Crystal; Symmetry; System; Functional; Remark; Result; measured
yttrium manganese gallium boride (Y2Mn2Ga2B); C2/m; -; r²SCAN; -; "shortest Ga nearest-neighbour distance 2.447 Å; largest Ga–ligand distance in the first coordination shell 2.589 Å"; -
indium telluride (In2Te); Fmm2; +1.8% shear strain between [100] and [010]; MS-PBEl; -; calculated bandgap energy 0.0 eV; -
L12 Ni3Sn; Pm-3m; -; PBEsol+SOC; doubtful: the average over energy may be far from the value at the Fermi level itself, and can even change the other way; near-Fermi-level density of states (DOS, window half-width ≈ 0.2 eV) 0.703 states/eV per atom; -
Si3CO8; C2; -; DD-PBE0; -; calculated minimum direct band gap 10.79 eV; -
intermetallic MnCdNi2; I4/mmm; on the lattice of MnCdAl2; PBEsol; -; "average nearest-neighbour interatomic distance 2.767 Å; average of the 12 shortest interatomic distances from the Ni site 2.789 Å"; -
barium yttrium carbide (Ba5YC6); C2/m; at 3 GPa; TM; -; near-Fermi-level density of states (DOS, window half-width ≈ 0.4 eV) 1.113 states/eV per atom; -
cesium rubidium indium fluoride (Cs2RbInF6); Fm-3m; -; SOGGA; -; formation energy per atom -2.7 eV/atom; -
alpha-CW2; P-3m1; -; AM05; -; "near-Fermi-level density of states (DOS, window half-width ≈ 0.2 eV) 0.454 states/eV per atom; avg. Fermi velocity vF 7.028 10⁵ m/s"; -
titanium chromium aluminum carbide (TiCr2AlC2); P63/mmc; -2% uniaxial strain along [0001]; PBEsol; -; atomic volume 11 Å³ per atom; -
C4H5BrN2O; P-1; -3% biaxial strain in the (001) plane; rVV10; -; atomic volume 11 Å³ per atom; unstrained C4H5BrN2O (P-1): volume = 11.53 Å³/atom (293 K, diffraction)
indium aluminum telluride (InAlTe2); R-3m; -; MN12-SX; -; calculated bandgap energy 0.0 eV; -
SiGe7N16; R-3; -; r²SCAN; -; "unit-cell edge length a 6.578 Å; cell length c 16.12 Å; density ρ 6.274 g/cm3; average nearest-neighbour interatomic distance 1.635 Å"; -